{"formula": "ZrO2", "sg": "P42/nmc", "xc": "LAK", "formation energy from the elements [eV/atom]": -3.80, "experiment": "ZrO2 (baddeleyite, P21/c): formation enthalpy -258.2 kcal/mol"}
{"formula": "monoclinic LaTaO4", "sg": "P2/c", "xc": "PBEsol", "calculated band gap [eV]": 3.91}
{"formula": "argutite (GeO2)", "case": "pressurized to 3 GPa", "xc": "TPSS", "minimum optical phonon frequency ω_min at the Γ point (imaginary modes negative) [1/cm]": 134.7}
{"formula": "HfZr2TiO8", "sg": "P-4m2", "xc": "r²SCAN", "calculated E_g^dir [eV]": 2.694}
{"formula": "hexagonal Ga3N2P", "sg": "P6_3mc", "case": "pressurized to 3 GPa", "xc": "MACE-MPA-0 (machine-learned potential)", "atomic volume [Å3/atom]": 13.9}
{"formula": "monoclinic Au10InBi", "sg": "C2", "xc": "PET-OMat-S (machine-learned potential)", "bulk modulus [GPa]": 110}
{"formula": "rhombohedral NaCuNb2O6", "sg": "R3", "xc": "mBJ", "calculated band gap [eV]": 0.54}
{"formula": "triclinic YTaBr7Cl", "sg": "P1", "case": "biaxial ε_∥ = -1.2%, (100) plane", "xc": "LDA", "atomic volume [Å3/atom]": 27.7}
{"formula": "α-quartz SiO2", "case": "+2% uniaxial deformation along [11-20], cell otherwise fixed", "xc": "HSE06@PBE", "calculated E_g^dir [eV]": 7.904, "experiment": "unstrained SiO2 (P42/mnm): optical gap 8.75 eV (single crystal, 290 K, optical absorption threshold)"}
{"formula": "rhombohedral graphite (C)", "sg": "R-3m", "case": "input structure: variant 2 in space group R-3m", "xc": "r2SCAN+rVV10", "ΔE relative to P63/mmc [meV/atom]": 0.21}
{"formula": "tetragonal Hf4TiN5", "sg": "I4/mmm", "xc": "LDA", "atomic volume [Å3/atom]": 10.8}
{"formula": "monoclinic YScSi2O7", "sg": "C2", "case": "+2% [100] uniaxial strain", "xc": "PBEsol", "largest Sc–ligand distance in the first coordination shell [angstrom]": 2.135, "average transverse strain [%]": -0.695}
{"formula": "tetragonal LiLaBi2", "sg": "P4/nmm", "case": "-1.5% [110] uniaxial strain", "xc": "PBEsol", "atomic volume [Å3/atom]": 27.3}
{"formula": "cubic TiCo4Al", "sg": "F-43m", "xc": "MACE-MPA-0 (machine-learned potential)", "atomic volume [Å3/atom]": 12.1}
{"formula": "cubic Na3PS4", "xc": "PBEsol", "atomic volume [Å3/atom]": 20.7, "experiment": "Na3PS4 (P-421c): volume 21.44 Å³/atom (300 K, diffraction)"}
{"formula": "tetragonal YTi2TaO8", "sg": "I-4m2", "xc": "PBE", "atomic volume [Å3/atom]": 12.7}
{"formula": "AlNbO4", "sg": "Cmmm", "case": "+2% uniaxial strain along [001]", "xc": "HSE06@PBE", "calculated E_g^dir [eV]": 3.568}
{"formula": "Rh2CoZn5", "sg": "P-1", "xc": "PBE", "atomic volume [Å3/atom]": 14.5}
{"formula": "CaSrSn2O6", "sg": "P4/mmm", "xc": "PBEsol", "electron effective mass [m0]": 0.21}
{"formula": "hexagonal Al5C3N", "sg": "P6_3mc", "xc": "PET-MAD-S 1.6 (machine-learned potential)", "formation energy from the elements [eV/atom]": -0.50}
{"formula": "monoclinic MgZn3O4", "sg": "Cm", "case": "biaxial ε_∥ = -1.5%, (100) plane", "xc": "rigid-ion Morse (force field)", "strain-induced change in total energy [meV/atom]": 3.019, "direction-averaged in-plane stress σ_ip (positive for tension) [GPa]": -2.831}
{"formula": "NaCl-type CdS", "xc": "HSE06", "calculated band gap [eV]": 0.87, "experiment": "CdS (wurtzite, P63mc): band gap 2.5 eV (bulk)"}
{"formula": "L10 NiFe", "case": "+1% [100] uniaxial strain", "xc": "optB88-vdW", "density of states N(E) averaged over approximately E_F ± 0.2 eV [states/eV per atom]": 0.634, "Fermi-surface average of v_F [10⁵ m/s]": 4.699, "spin polarization near the Fermi level [%]": -45.56, "maximum local spin moment [Bohr magnetons]": 2.580, "strain-induced change in total energy [meV/atom]": 0.878, "stress along the uniaxial loading direction (positive for tension) [GPa]": 1.963, "experiment": "unstrained Fe0.5Ni0.5 (alloy, Fm-3m): ordered moment 2.6 μB (for Fe, neutron diffraction and magnetometry)"}
{"formula": "orthorhombic YSc4GaN6", "sg": "Cmmm", "case": "biaxial ε_∥ = -0.8%, (010) plane", "xc": "r²SCAN", "atomic volume [Å3/atom]": 11.6}